{"formula": "Rb2Sc2Bi2S", "sg": "I4/mmm", "xc": "optPBE-vdW", "V/N [Å3/atom]": 33.6}
{"formula": "Ge2Bi2Se5", "case": "two-dimensional crystal", "xc": "mTASK", "ionization energy [eV]": 5.41}
{"formula": "Pb2SiO4", "sg": "Pnma", "case": "2.5 GPa", "xc": "HSE", "calculated lowest direct band-gap energy E_dir [eV]": 4.353}
{"formula": "RbMgAs", "sg": "P4/nmm", "case": "on the lattice of RbMgSb", "xc": "DD-r2SCANH", "calculated lowest direct band-gap energy E_dir [eV]": 1.546}
{"formula": "TaCoSi", "sg": "P4/nmm", "xc": "GGA-PBEsol", "power reflection coefficient at 589 nm [%]": 45.25, "refractive index at 589 nm": 3.415, "extinction coefficient κ (λ = 589 nm)": 2.336, "refractive index at 193 nm": 1.328, "extinction coefficient κ (λ = 193 nm)": 2.647}
{"formula": "S", "sg": "C2/c", "xc": "vdW-DF-C09", "calculated energy band gap [eV]": 2.09, "observed": "S (orthorhombic, Fddd): band gap = 2.6 eV"}
{"formula": "Sn2Te3", "sg": "P1", "case": "+1% isotropic strain within the (001) plane", "xc": "PET-OMat-S (machine-learned potential)", "V/N [Å3/atom]": 34.8}
{"formula": "Ta2Fe3Ni4", "sg": "C2/m", "case": "on the lattice of V2Fe3Ni4", "xc": "GGA-PBEsol", "electronic DOS in a window of about ±0.2 eV centered on the Fermi energy [states/eV per atom]": 1.114, "spin polarization near the Fermi level [%]": -21.85, "maximum site-projected spin moment [μ_B]": 1.253}
{"formula": "Ag2Cr2SnS6", "sg": "C2/m", "case": "C2/m-ordered, unlike-pair fraction 33%", "xc": "r²SCAN", "remark": "doubtful: the cells may differ in a second way, such as a distortion that only some of them made, so their differences needn't come from the stated change", "formation energy from the elements [eV per atom]": -0.64}
{"formula": "C20H16Cl4Cu4As4", "sg": "P-1", "xc": "r2SCAN+D3(BJ)", "remark": "doubtful: two programs disagree under rVV10", "a-axis lattice constant [Å]": 7.557}
{"formula": "CaIrO3-type MgGeO3", "case": "-2% isotropic strain within the (100) plane", "xc": "GGA-PBEsol", "calculated energy band gap [eV]": 2.90, "observed": "unstrained MgGeO3 (Pbca): optical gap = 5.68 eV (polycrystal, 295 K, diffuse reflectance)"}
{"formula": "BaSrAgAs", "sg": "F-43m", "xc": "HSE", "calculated energy band gap [eV]": 0.41}
{"formula": "Ga5Al2As3Sb4", "sg": "R3m", "xc": "SOGGA", "formation energy from the elements [eV per atom]": -0.14}
{"formula": "Os2Sb2TeS", "sg": "P-1", "case": "-1.2% [010] uniaxial strain", "xc": "r²SCAN", "CBM effective mass [m_0]": 0.52}
{"formula": "ZrMnPt2", "sg": "Pmmm", "case": "-0.5% isotropic strain within the (001) plane", "xc": "r²SCAN", "remark": "not the ground state", "net magnetization [μ_B/atom]": 0.00}
{"formula": "Y2Zn2Cd", "sg": "P4/mbm", "xc": "vdW-DF-cx", "remark": "doubtful", "electronic DOS in a window of about ±0.2 eV centered on the Fermi energy [states/eV per atom]": 0.893}
{"formula": "GaAlSb2", "sg": "P3m1", "xc": "PET-OMat-S+D3(BJ) (machine-learned potential)", "V/N [Å3/atom]": 29.0}
{"formula": "Cs2YScSe4", "sg": "P-3m1", "xc": "GGA-PBEsol", "low-frequency dielectric constant": 14.5}
{"formula": "MnH12TeO9", "sg": "R3", "case": "at 3 GPa", "xc": "HSE", "calculated energy band gap [eV]": 4.97}
{"formula": "Ge2N2O", "sg": "Cmc21", "case": "+2% uniaxial deformation along [010], cell otherwise fixed", "xc": "PBE0@PBE", "calculated lowest direct band-gap energy E_dir [eV]": 5.024}
{"formula": "MnCo", "sg": "R-3m", "xc": "r2SCAN+SOC", "remark": "not the ground state; doubtful: it includes the strain energy of another functional's geometry", "energy per atom referenced to the CsCl-type structure [meV atom⁻¹]": 608.5}
{"formula": "GaVO4", "sg": "Cmcm", "xc": "MACE-MPA-0 (machine-learned potential)", "remark": "without LO-TO splitting", "highest phonon wavenumber at q = 0 (without LO–TO splitting) [cm⁻¹]": 910}
{"formula": "YAlC", "sg": "Cmcm", "xc": "GGA-PBEsol", "remark": "without LO-TO splitting", "highest phonon wavenumber at q = 0 (without LO–TO splitting) [cm⁻¹]": 609}
{"formula": "Y6WO12", "sg": "R-3", "case": "at 12 GPa", "xc": "MN15-L", "calculated energy band gap [eV]": 3.71}